DFT results

Compound  Symmetry  System  experiment  Functional  Remark  ε(0)
Mg2ZnO3  No. 164  under biaxial strain of -1% in the (11-20) plane  -  PBEsol  -  13.2
tungsten disulfide  No. 194  under biaxial strain of -2% in the (0001) plane  -  PBE+D3(BJ)  -  11.6
CsAgO  No. 139  initial space group I-4m2  -  PBEsol  -  7.6
rock-salt AgCl  Fm-3m  +3% biaxial strain in the (110) plane, other dimensions held  unstrained AgCl (Fm-3m): static permittivity 11.2 (298 K)  PBE  -  28.3
zinc telluride  -  -  static permittivity 9.86 (zincblende, infrared lattice spectra)  PBEsol  doubtful  11.4
H4NF phase I  -  -  -  r²SCAN  -  4.1
2H-tungsten diselenide  -  under biaxial strain of +1% in the (0001) plane  unstrained WSe2 (P63/mmc): static permittivity 16 (in the basal plane)  PBE+D3(BJ)  -  13.3
rhombohedral KO3I  R3m  -  KO3I (P1): static permittivity 10 (293 K, at 100 kHz)  PBEsol  -  10.7
sodium oxide  No. 225  under biaxial strain of +2.4% in the (110) plane  unstrained Na2O (Fm-3m): static permittivity 15 (at 450 MHz)  PBE  -  8.4
GaAl2P3  No. 156  -  -  LDA  -  11.2
SiGe  No. 187  under biaxial strain of +1.6% in the (0001) plane  -  r²SCAN  doubtful  13.1
SOD-magnesium oxide  -  -3% biaxial (001) strain at constant perpendicular cell length  unstrained MgO (Fm-3m): static permittivity 9.64  PBE  -  4.5
Ti2CO2  No. 119  -  -  PBEsol  doubtful  18.2
Mg5S2SeTe2  No. 119  -  -  PBE  -  7.7
anatase-type SnO2  I41/amd  +3% uniaxial strain along [001]  unstrained SnO2 (cassiterite, P42/mnm): static permittivity 14 (natural mineral grains)  LDA  -  9.3
InVC2  No. 186  -  -  PBEsol  doubtful  32.3
Ga2ScAlO6  No. 146  -  -  PBE  -  16.5
BeZnSeTe  No. 156  -  -  PBE  doubtful  9.5
Ba2ZnTeO6  No. 225  -  -  PBEsol  doubtful  19.0
Ba2GaTaO6  P4/mmm  -  -  PBEsol  -  48.3
InYO3  No. 156  keeping the LaYO3 lattice  unstrained InYO3 (P63cm): static permittivity 10 (295 K, impedance spectroscopy)  PBEsol  doubtful  112.4
aluminum nitride  -  -  static permittivity 8.8 (298 K)  PBEsol  -  8.7
germanium nitride  No. 159  -2.4% biaxial (0001) strain at constant perpendicular cell length  Ge3N4 (phase not stated): static permittivity 6.5 (film)  r²SCAN  -  9.2
Sr2AlSbO6  Fm-3m  +2.25% uniaxial strain along [110]  -  PBE  -  23.0